DFT results

pyrochlore In2Si2O7, Au on the Si site (Au_Si), 1 in 8
functional: DFT-r2SCAN
net spin moment of the cell: 1 μB
largest spin moment on one atom: 0.373 μB

Co2AgAl4 in R3m, (11-20) surface, 5.6 Å film
functional: DFT-PBEsol
density of states within about 0.2 eV of the Fermi level: 0.797 states/eV per atom
spin polarisation near the Fermi level: -38.30 %
largest spin moment on one atom: 1.497 μB

KLi2SbSe4 in I-42m, (100) surface, 10.5 Å film
functional: GW (G0W0@r2SCAN)
calculated smallest direct gap: 3.879 eV

TiSnS2Se2 in Cm, As on the S site (As_S) (site 3 of 3), 1 in 12
functional: DFT-r2SCAN
density of states within about 0.4 eV of the Fermi level: 0.280 states/eV per atom

Mn-Au compound MnAu3, (0001) film, about 9 Å thick, with Cu for the outermost Au
functional: DFT-HSE06
calculated band gap: 0.0 eV

Mn-Ni compound MnNi2, (001) film, about 11 Å thick ({100} on the underlying cubic axes), with Co for the outermost Mn
functional: DFT-PBEsol
spin polarisation near the Fermi level: -57.09 %
largest spin moment on one atom: 3.248 μB

nickel selenide (Ni2Se3) in R-3c, (10-11) facet, 7.5 Å film
functional: DFT (LDA)
density of states within about 0.2 eV of the Fermi level: 0.726 states/eV per atom

aluminum zirconium carbide (Al4Zr2C5) in R-3m, Pb on the Zr site (Pb_Zr), 1 in 6
functional: DFT-HSE06
density of states within about 0.4 eV of the Fermi level: 0.097 states/eV per atom

calcium indium bromide (CaInBr3), (010) film, about 14 Å thick, with Li for the outermost In
functional: DFT-HSE06
calculated band gap: 4.0 eV

vanadium molybdenum platinum silicide (VMoPt4Si6) in Pm, neutral Si vacancy (Vac_Si) (site 4 of 6), 24-atom cell
functional: DFT-r2SCAN
density of states within about 0.4 eV of the Fermi level: 0.393 states/eV per atom

Pd-In compound PdIn in Pm-3m, Ti on the In site (Ti_In), 1 in 16
functional: DFT-HSE06
substitution energy: 0.2 eV

Sr2Mn4SiGe3 in Amm2
functional: PBEsol+DMFT
largest lasting moment of a d shell in the paramagnet: 3.399 μB
largest instantaneous moment of a d shell: 3.575 μB

In2Al5As6Sb in R3m
functional: DFT-PBEsol
elastic constant C33: 120.5 GPa
elastic constant C44: 27.38 GPa
Poisson's ratio (Hill average): 0.285
Vickers hardness (empirical estimate): 4.634 GPa

strontium tin fluoride (Sr2SnF8) in C2/m, Ge on the Sn site (Ge_Sn), 1 in 4
functional: r2SCAN+rVV10
remark: doubtful: it includes the strain energy of another functional's geometry
substitution energy: 0.2 eV

zinc oxide (ZnO) in R3m, neutral Zn vacancy (V_Zn) (site 2 of 3), 24-atom cell
functional: BEEF-vdW
remark: doubtful: the moment doesn't fit the electron count, so bands are partly filled on this k-mesh
calculated widest gap near the Fermi level: 1.167 eV
calculated gap between filled and empty levels: 0.000 eV
experiment: undoped ZnO (P63mc): band gap 3.37 eV (powder, 10 K, photoluminescence)

Nb-Au-Ag compound NbAu4Ag in P4/mmm
functional: DFT-r2SCAN
density of states within about 0.2 eV of the Fermi level: 0.467 states/eV per atom